Simulation summary

NbV, (100) film, about 8 Å thick / GGA-PBE (remark: doubtful) / work function 3.59 eV
niobium hemicarbide (Nb2C), film with its surfaces parallel to the (10-10) planes, ≈11 Å thick, Nb → Ta substitution at the outermost Nb sites / GGA-PBEsol / work function 3.71 eV
PdSn4 (Ccce), (110) face, 8.6 Å thick layer / GGA-PBE / work function 4.18 eV
elemental rhodium (Rh), film with its surfaces parallel to the (111) planes, ≈11 Å thick, Rh → Pd substitution at the outermost Rh sites / DFT-LDA / work function 5.45 eV
WSiC2 (R3m), (11-20) face, 4.6 Å thick layer / GGA-PBEsol / work function 4.66 eV
alpha-diplatinum silicide, (100) face, 3.9 Å thick layer / GGA-PBEsol / work function 5.45 eV; vs experiment: Pt2Si (I4/mmm): work function 5.6 eV
PbGeO4, film with its surfaces parallel to the (010) planes, ~10 Å slab cut parallel to {110} of the tetragonal parent structure, with Se occupying the outermost O sites / GGA-PBE / work function 5.85 eV
ordered RuGe0.5Si0.5 (P2_1), (001) face, 4.8 Å thick layer / GGA-PBE / work function 4.59 eV
Ta2V3CN4 (I4/mmm), (110) face, 8.4 Å thick layer / r2SCAN meta-GGA / work function 3.25 eV
boron nitride (BN), O incorporated on the N sublattice (O_N) in a sheet, substituted fraction x = 1/16 / HSE06 hybrid DFT / work function 2.15 eV
ordered PtGe0.5Si0.5 (Pmn2_1), (100) face, 7.3 Å thick layer / GGA-PBEsol / work function 4.81 eV
molybdenum mononitride (MoN) (P6_3/mmc), (11-20) face, 4.2 Å thick layer / GGA-PBEsol / work function 4.10 eV; vs experiment: MoN (phase not stated): work function 5.33 eV (capacitor top electrode material)
columbium (Nb) (Im-3m), (110) face, 11.7 Å thick layer / revPBE / work function 4.40 eV; vs experiment: work function 4.63 eV ((110) face)
MoReS3Se (Pmn2_1), two-dimensional (2D) nanosheet, 1 layer thick / PBE+D3(BJ) (remark: doubtful) / work function 4.18 eV
BaFe2PAs (I4mm), (100) face, 5.8 Å thick layer / RPBE (remark: doubtful) / work function 3.06 eV
SrNi2Ge2 (I4/mmm), (100) face, 6.2 Å thick layer / GGA-PBE / work function 3.58 eV
PdAu (P4/nmm), (100) face, 4.3 Å thick layer / DFT-LDA / work function 5.34 eV
K5AuSb2 (R-3m), (10-10) face, 6.9 Å thick layer / GGA-PBE / work function 2.47 eV
C54 titanium disilicide, (010) face, 8.3 Å thick layer / GGA-PBEsol / work function 4.57 eV; vs experiment: TiSi2 (Fddd): work function 3.95 eV
NaSnS2 (R-3m), (11-20) face, 5.8 Å thick layer / GGA-PBEsol / work function 4.55 eV
NiCo2SiGe (P3m1), (11-20) face, 7.6 Å thick layer / GGA-PBEsol / work function 4.90 eV
calcium pernitride (CaN2) (I4/mmm), (100) face, 7.1 Å thick layer / GGA-PBEsol / work function 2.53 eV
MnP-type nickel monosilicide (Pnma), (100) face, 10.4 Å thick layer / r2SCAN meta-GGA / work function 4.94 eV; vs experiment: NiSi (Pnma): work function 4.7 eV
tantalum(IV) selenide (TaSe2) (P6_3/mmc), two-dimensional (2D) nanosheet, 2 ML / PBE+D3(BJ) / work function 5.40 eV; vs experiment: TaSe2 (P63/mmc): work function 5.5 eV (film, 4 layers, in-situ ultraviolet photoemission)